{"compound": "Li2PdI4", "space_group": "I4/m", "method": "DFT-HSE06", "computed least direct gap [eV]": 2.38}
{"compound": "Sr2GaSbO6", "space_group": "I4/m", "method": "DFT-HSE06", "computed least direct gap [eV]": 3.24}
{"compound": "Pb3Mg3(TeO6)(PO4)2", "space_group": "P321", "method": "r2SCAN+rVV10", "computed least direct gap [eV]": 4.04}
{"compound": "RaBaSe2", "space_group": "R-3m", "method": "r2SCANh", "computed least direct gap [eV]": 3.17, "density [g/cm³]": 5.65, "energy above competing phases [meV/atom]": 3}
{"compound": "AgNbSe2", "space_group": "P63/mmc", "method": "DFT-HSE06", "computed least direct gap [eV]": 0.91}
{"compound": "BaMg5Sb4", "space_group": "R3m", "method": "HSEsol", "computed least direct gap [eV]": 1.01, "density [g/cm³]": 4.07, "energy above competing phases [meV/atom]": 36}
{"compound": "FeSbOF6", "space_group": "C2", "method": "r2SCAN+U", "computed least direct gap [eV]": 3.17}
{"compound": "HoO(OH)", "space_group": "Pmn21", "method": "DFT-HSE06", "remark": "4f levels left out", "computed least direct gap [eV]": 5.82}
{"compound": "Cu4Au2O7", "space_group": "C2", "method": "DFT-HSE06", "computed least direct gap [eV]": 0.82}
{"compound": "In2Al3SbAs4", "space_group": "C2", "method": "DFT-HSE06", "computed least direct gap [eV]": 1.67}
{"compound": "rorisite (CaClF)", "space_group": "P4/nmm", "method": "DFT-HSE06", "computed least direct gap [eV]": 7.26}
{"compound": "TlInF6", "space_group": "R-3", "method": "DFT-HSE06", "computed least direct gap [eV]": 4.76}
{"compound": "AgTcO4", "space_group": "I-42m", "method": "DFT-HSE06", "computed least direct gap [eV]": 2.21}
{"compound": "B1 BaS", "method": "DFT-HSE06", "computed least direct gap [eV]": 3.28, "experimental value": "smallest direct gap = 3.94 eV (NaCl structure, 2 K, at X)"}
{"compound": "GeO2", "space_group": "Pnma", "method": "DFT-HSE06", "computed least direct gap [eV]": 5.07, "density [g/cm³]": 4.51, "experimental value": "GeO2 (phase not stated): density = 4.25 g/cm³; GeO2 (rutile, P42/mnm): band gap = 4.68 eV (10 K, optical absorption)"}
{"compound": "Li2MnO2", "space_group": "I212121", "method": "DFT-HSE06", "computed least direct gap [eV]": 3.81}
{"compound": "Na5La6O6Br13", "space_group": "Cmm2", "method": "DFT-HSE06", "computed least direct gap [eV]": 1.31}
{"compound": "Cs2Sc2Sn3O10", "space_group": "C2/m", "method": "DFT-r2SCAN", "computed least direct gap [eV]": 3.44}
{"compound": "MgAl2Te4", "space_group": "I-4", "method": "DFT-HSE06", "computed least direct gap [eV]": 2.98}
{"compound": "Rb2AgRhCl6", "space_group": "Fm-3m", "method": "DFT-HSE06", "computed least direct gap [eV]": 2.30}
{"compound": "Cs2InSbBr6", "space_group": "Fm-3m", "method": "DFT-HSE06", "computed least direct gap [eV]": 0.45}
{"compound": "Pb2(C2O4)F2", "space_group": "C2/m", "method": "DFT-HSE06", "computed least direct gap [eV]": 4.60}
{"compound": "HfTi2O6", "space_group": "C2/m", "method": "r2SCANh", "computed least direct gap [eV]": 4.59, "density [g/cm³]": 5.99, "energy above competing phases [meV/atom]": 60}
{"compound": "scheelite-type LiYbF4", "method": "DFT-HSE06", "computed least direct gap [eV]": 6.73}
{"compound": "Ag3Mg8Al3S14", "space_group": "P21", "method": "HSEsol", "computed least direct gap [eV]": 3.81, "density [g/cm³]": 2.86, "energy above competing phases [meV/atom]": 27}
{"compound": "Rb2NaBF6", "space_group": "Fm-3m", "method": "r2SCAN0", "computed least direct gap [eV]": 10.49, "density [g/cm³]": 4.17, "energy above competing phases [meV/atom]": 322}
{"compound": "CdMnV2O6", "space_group": "C2/m", "method": "r2SCAN+U", "computed least direct gap [eV]": 2.06}
{"compound": "Ti3Sn2O8", "space_group": "R-3m", "method": "DFT-HSE06", "computed least direct gap [eV]": 2.24}
{"compound": "Ba2CaUO6", "space_group": "Fm-3m", "method": "DFT-HSE06", "computed least direct gap [eV]": 4.16}
{"compound": "CsBiF6", "space_group": "Fm-3m", "method": "DFT-HSE06", "computed least direct gap [eV]": 5.80}
{"compound": "VTcI6", "space_group": "P21/m", "method": "r2SCAN+rVV10", "computed least direct gap [eV]": 0.76}
{"compound": "Ca3C3Cl2", "space_group": "C2/m", "method": "DFT-HSE06", "computed least direct gap [eV]": 2.35}